[r2SCAN] monoclinic ordered LaTa0.5Nb0.5O4 [P2, No. 3], using the Lu2TaNbO8 cell parameters (remark: doubtful): hole effective mass m_h* harmonically averaged over directions = 1.178 m₀
[PBEsol] cubic cobalt metal [Fm-3m, No. 225]: density = 9.414 g/cm^3, average distance from each atom to its closest neighbor = 2.450 Å, lattice parameter a = 3.464 Å, mean Co-site bond distance (CN = 12) = 2.450 Å; vs experimental value: density = 8.7 g/cm³ (α, fcc, high-temperature phase), a = 3.55 Å (fcc, 298 K)
[PBE] rhombohedral ordered Ge1.5Si1.5N4 [R3, No. 146], under biaxial strain of +0.5% in the (0001) plane: lattice parameter a = 9.493 Å, unit-cell parameter c = 5.787 Å, density = 4.569 g/cm^3, average distance from each atom to its closest neighbor = 1.780 Å, minimum first-shell distance around N = 1.745 Å, maximum first-shell bond length around nitrogen = 1.879 Å
[PBEsol] tetragonal ordered Hf0.5Zr0.5GeO4 [P422, No. 89], under biaxial strain of -1.2% in the (001) plane: lattice parameter a = 5.037 Å, unit-cell parameter c = 4.727 Å, density = 7.519 g/cm^3, average distance from each atom to its closest neighbor = 1.854 Å, minimum first-shell distance around Ge = 1.790 Å, maximum first-shell bond length around germanium = 1.790 Å
[PBEsol] NiAs-type nickel monotelluride: D(E) averaged from about 0.2 eV below to about 0.2 eV above E_F = 0.552 states/eV per atom, Fermi velocity averaged over the Fermi surface = 5.255 10⁵ m/s
[PBEsol] tetragonal hafnium dioxide, under biaxial strain of +1% in the (110) plane: lattice parameter a = 3.563 Å, unit-cell parameter c = 5.182 Å, density = 10.63 g/cm^3, average distance from each atom to its closest neighbor = 2.057 Å, minimum first-shell distance around Hf = 2.057 Å, maximum first-shell bond length around hafnium = 2.057 Å; vs experimental value: unstrained HfO2 (tetragonal, P42/nmc): density = 10.01 g/cm³ (theoretical density)
[HSE06@PBE] BiSbSe3, sheet, -2% uniaxial strain along a shortest lattice vector (remark: doubtful): ionisation energy = 5.90 eV
[AM05] rutile VO2 [P42/mnm]: V/N = 9.7 Å3/atom; vs experimental value: volume = 9.77 Å³/atom (diffraction)
[PBEsol] Hf2SiGe [Pmma]: D(E) averaged from about 0.2 eV below to about 0.2 eV above E_F = 0.337 states/eV per atom
[RPBE] trigonal NbTaCN [P3m1, No. 156], -1.2% uniaxial strain parallel to [0001]: D(E) averaged from about 0.2 eV below to about 0.2 eV above E_F = 0.504 states/eV per atom, Fermi velocity averaged over the Fermi surface = 3.815 10⁵ m/s
[LDA] ThTi2O6 [C2/m], +3% uniaxial strain along [001]: hole effective mass m_h* harmonically averaged over directions = 1.407 m₀
[PBE+D3(BJ)] trigonal SnTiSe4 [P3m1, No. 156]: density = 5.689 g/cm^3, average distance from each atom to its closest neighbor = 2.636 Å, lattice parameter a = 3.680 Å, unit-cell parameter c = 12.01 Å, mean Se-site bond distance (CN = 3) = 2.637 Å